Compound & Space group & System & Method & Remark & Result & expt. \\
\hline
TaWSe4 & P-6m2 & +2% uniaxial strain along [11-20] & revPBE & - & calculated E$_{gap}$ 0.00 eV & - \\
NiAgPt$_2$ & P4/mmm & - & rSCAN & - & density of states within about 0.2 eV of the Fermi energy 0.750 states/eV per atom; mean Fermi velocity ⟨v$_F$⟩ 4.323 10⁵ m/s; degree of spin polarisation around E$_F$ -42.38 %; maximum site-projected spin moment 0.903 μB & - \\
GaAlSb$_2$ & R3m & - & PBE+D3 & - & volume 29.8 Å³/atom & - \\
HfPtTe$_4$ & P2/m & - & PBE+D3(BJ) & - & density ρ 9.075 g/cm³; mean nearest-neighbour (NN) spacing 2.771 Å; lattice parameter a 6.071 Å; b-axis length 3.993 Å; c 6.674 Å; angle between the a and c axes of the conventional cell 91.05 degrees & - \\
Ga$_5$As$_4$Sb & Cm & uniaxial [010] strain of +4.5%, laterally clamped & GFN1-xTB (tight binding) & - & elastic strain energy 13.77 meV per atom; uniaxial stress (tension positive) 3.738 GPa & - \\
B$_2$NP & Cmm2 & - & PBE+D3(BJ) & - & calculated E$_{gap}$ 0.55 eV & - \\
ZnSnN$_2$ & R$\bar{3}$m & - & PBEsol & - & density ρ 7.884 g/cm³; mean nearest-neighbour (NN) spacing 2.223 Å; lattice parameter a 3.167 Å; c 15.43 Å; mean Sn-site bond distance (CN = 6) 2.211 Å & - \\
CsLiSnN$_2$ & P$\bar{4}$m2 & ε$_{biax}$ = +1% in the (001) plane, all other strains zero & PBE0@PBE & - & calculated E$_{gap}$ 2.10 eV & - \\
NiO & R-3m & +2% biaxial strain in the (0001) plane & BLYP & - & maximum site-projected spin moment 1.341 μB & unstrained NiO (rhombohedral, R-3m): ordered moment = 2 μB (for Ni, neutron diffraction) \\
WReS$_3$Se & P3m1 & - & PBE & - & density of states within about 0.2 eV of the Fermi energy 0.519 states/eV per atom; degree of spin polarisation around E$_F$ 10.28 %; maximum site-projected spin moment 0.301 μB & - \\
WZrS2Te2 & P-6m2 & - & PBE & doubtful: it includes the strain energy of another functional's geometry & formation energy from the elements -0.68 eV per atom & - \\
Cs$_3$BrI$_2$ & C2/m & biaxial ε$_∥$ = +2%, (010) plane & PBEsol & - & harmonic mean of the directional hole effective masses 1.103 m0; elastic strain energy 2.420 meV per atom; mean in-plane normal stress in the tension-positive convention 0.435 GPa & - \\
tetrataenite (NiFe) & - & Cmmm starting structure & EAM (force field) & - & volume 11.3 Å³/atom & volume = 11.49 Å³/atom (diffraction) \\
L10 AuCu & P4/mmm & -1% biaxial strain in the (001) plane & PBE+SOC & - & density of states within about 0.2 eV of the Fermi energy 0.269 states/eV per atom & - \\
Mo$_4$Se$_5$Te$_3$ & P3m1 & - & r2SCAN+rVV10 & - & calculated smallest direct gap 0.983 eV & - \\
W2TeSe3 & - & sheet & PBE & doubtful & E$_{vac}$ − E$_{VBM}$ 5.18 eV & - \\
SnSSe & P$\bar{3}$m1 & - & PBEsol & - & density of states within about 0.2 eV of the Fermi energy 0.439 states/eV per atom & - \\
PbMgSeTe & P3m1 & at 3 gigapascals & LDA & - & average electron effective mass 0.34 m0 & - \\
Ru2Co2PtAl5 & P4mm & - & MACE-MPA-0 (machine-learned potential) & - & volume 13.0 Å³/atom & - \\
Sn$_2$Pt$_2$S$_7$Se & Cm & - & PBE & - & shortest Sn–X distance (X in the first shell) 2.578 Å; longest Sn–X distance (X = first-shell neighbor) 2.705 Å & - \\
GaP & R$\bar{3}$m & - & LDA & - & lattice parameter a 3.798 Å; c 18.91 Å; density ρ 4.246 g/cm³; mean nearest-neighbour (NN) spacing 2.273 Å; shortest Ga–X distance (X in the first shell) 2.349 Å; longest Ga–X distance (X = first-shell neighbor) 2.420 Å & GaP (zincblende, F-43m): density = 4.13 g/cm³ (300 K) \\
Cu$_4$Ag$_2$GaSn & Amm2 & biaxial ε$_∥$ = +1%, (010) plane & WC & - & density of states within about 0.2 eV of the Fermi energy 0.265 states/eV per atom & - \\
NbMoTe$_4$ & - & two-dimensional crystal & r2SCAN & - & density of states within about 0.2 eV of the Fermi energy 0.311 states/eV per atom & - \\
ReSnS$_2$Te$_2$ & Imm2 & - & PBEsol & - & volume 27.2 Å³/atom & - \\
HfCl$_3$ & P$\bar{3}$1m & - & PET-OMAD-S (machine-learned potential) & doubtful: it includes the strain energy of another functional's geometry & formation energy from the elements -1.71 eV per atom & HfCl3 (phase not stated): formation enthalpy = -195 kcal/mol, or -2.11 eV/atom (298 K) \\
AlBiO$_4$ & P3$_1$21 & - & HSE06@PBE & - & calculated E$_{gap}$ 2.81 eV & - \\
AlN & P$\bar{6}$m2 & - & rev-vdW-DF2 & - & volume 11.9 Å³/atom & AlN (P63mc): volume = 10.43 Å³/atom (diffraction) \\
ZnSiN2 & R3m & - & LDA & without LO-TO splitting & highest optical phonon frequency at Γ 1019 1/cm & - \\
tetragonal PtS & - & biaxial ε$_∥$ = -0.75%, (001) plane & GW (G0W0 from PBE) & - & calculated E$_{gap}$ 1.19 eV & unstrained PtS (P42/mmc): optical gap = 0.8 eV (298 K) \\
La$_4$Si$_3$O$_{12}$ & R$\bar{3}$ & - & PBE & - & volume 11.1 Å³/atom & - \\
HfTa$_4$C$_5$ & Immm & uniaxially strained by -0.5% along [001] & MACE-MPA-0 (machine-learned potential) & - & elastic strain energy 0.479 meV per atom; uniaxial stress (tension positive) -2.709 GPa & - \\
Cs$_2$LiGaCl$_6$ & P4/mmm & - & PBEsol & - & density ρ 3.560 g/cm³; mean nearest-neighbour (NN) spacing 2.603 Å; lattice parameter a 4.996 Å; c 10.38 Å; average Cl-site bond length (first coordination sphere) 2.446 Å & - \\